First-principles data

PBE run on SrPbZrSnO6 (I-4) finished: calculated E_g = 3.3 eV
LDA run on CrVS4 (#187), -0.75% equibiaxial strain in (0001) (remark: doubtful) finished: strain energy E_s = 1.355 meV per atom, average in-plane normal stress (+ tensile, − compressive) = -1.998 GPa
LDA run on NaTaO3 (#127), at a pressure of 8 GPa finished: relative enthalpy ΔH vs. the Pm-3m polymorph = -50.74 meV per atom
RPBE run on WC-type VN (#187), ε_[1-100] = +3%, uniaxial finished: electronic density of states near the Fermi level (within about 0.2 eV) = 0.160 states/eV per atom
RPBE run on LaBiFe2O6 (R32), at 7.5 GPa finished: electronic density of states near the Fermi level (within about 0.2 eV) = 0.485 states/eV per atom, spin polarization near E_F = -66.04 %, maximum atom-resolved spin moment = 2.650 Bohr magnetons
PBEsol run on Ni3Cd3AlAs (Pmm2), at 7.5 GPa finished: mean atomic volume = 14 A^3/atom
PET-OMAD-S (machine-learned potential) run on CaPb2Bi2 (#164) (remark: without LO-TO splitting) finished: highest Γ-point phonon frequency = 110 cm-1
PBEsol run on Nb2GaC MAX phase finished: ΔE_f = -0.6 eV atom⁻¹
SevenNet-l3i5 (machine-learned potential) run on baddeleyite (ZrO2), +2.25% equibiaxial strain in (001) finished: mean atomic volume = 13 A^3/atom; vs lab value: unstrained ZrO2 (P21/c): volume 11.73 Å³/atom (298 K, diffraction)
r2SCAN run on AgVO3 (Fd-3m) finished: ΔE_f = -1.7 eV atom⁻¹
LDA run on LaAlSi (#109), -1.2% equibiaxial strain in (001) finished: out-of-plane strain ε_⊥ for the (001) orientation = 0.694 %
r2SCAN run on TaNbS5 (#6) finished: density ρ = 4.184 g/cm^3, average nearest-neighbor distance = 2.381 angstrom, unit-cell parameter a = 4.893 angstrom, b-axis lattice constant = 4.747 angstrom, c-axis length = 7.811 angstrom, conventional-cell β = 108.2 degrees